Calculated properties

We ran r2SCAN+rVV10 on a Co-for-Au substitution (6-fold site) in Au2BrI (Cmme) (substitution level 1/16) and found that its total spin magnetic moment of the cell is 2 Bohr magnetons and its largest local spin magnetic moment μ_spin is 1.968 Bohr magnetons.
When a Cl-for-Br substitution (site 2 of 2) in RbK2SbBr6 (R3) (substitution level 1/18) is calculated with hybrid DFT (HSE06), the a-axis length is 8.158 angstrom, the length of lattice vector c is 21.20 angstrom, the ⟨dNN⟩ at the dopant site is 2.729 angstrom and the relative change in volume per atom is -0.818 %.
When CdI2 (P-3m1) is calculated with HSE06+D3(BJ), the calculated maximum gap around the Fermi energy is 3.202 eV and the calculated energy separation between the highest filled and lowest empty states is 3.202 eV. In the lab, CdI2 (4-layer polytype, P-3m1) shows a band gap of 2.93 eV (film, 250 nm, 295 K, optical absorption).
When a neutral Sb-on-Al antisite defect (next to 4 As) in Al5As4Sb (Imm2) (periodic cell with 30 atoms) is calculated with DD-r2SCANH, the calculated energy separation between the highest filled and lowest empty states is 0.719 eV.
We ran DFT (r2SCAN) on the (010) facet of Cd4HgSeTe4 (Cm) (6.8 Å thick film) and found that its VBM depth below vacuum is 5.5 eV.
We ran DFT-PBEsol on the (110) facet of ZnGaBi (F-43m) (9.3 Å thick film) and found that its nearest-neighbor distance averaged over all atoms is 2.732 angstrom, its geometric slab thickness excluding atomic radii is 7.637 angstrom and its min. internuclear distance is 2.562 angstrom.
When V6IrAu (Pm-3) is calculated with PET-OMat-S (machine-learned potential), the bulk modulus B is 205 GPa.
When the (11-20) facet of Hf2C (R-3m) (8.1 Å thick film) is calculated with DFT (r2SCAN), the nearest-neighbor distance averaged over all atoms is 2.191 angstrom, the geometric slab thickness excluding atomic radii is 6.514 angstrom and the min. internuclear distance is 2.132 angstrom.
We ran DFT-PBEsol on a neutral S-site vacancy in In2CuMnS4 (I-42m) (32-atom host supercell, chemical potentials taken from the elemental phases) and found that its ΔEf is 1.3 eV.
When the (100) facet of MoCr4 (I4/m) (12.9 Å thick film) is calculated with hybrid DFT (HSE06), the electronic density of states near the Fermi level (within about 0.2 eV) is 0.508 states/eV per atom.
When PtSi2 (Pnnm) is calculated with HSE12+SOC, the electronic density of states near the Fermi level (within about 0.2 eV) is 0.236 states/eV per atom.
When CaCuBi (P-62m) is calculated with DFT-PBEsol, the electronic density of states near the Fermi level (within about 0.2 eV) is 0.075 states/eV per atom, the VRH shear modulus G is 30.63 GPa, the Hill-averaged Young's modulus is 77.84 GPa, the C11 is 84.86 GPa, the C12 is 31.51 GPa and the C13 is 45.87 GPa.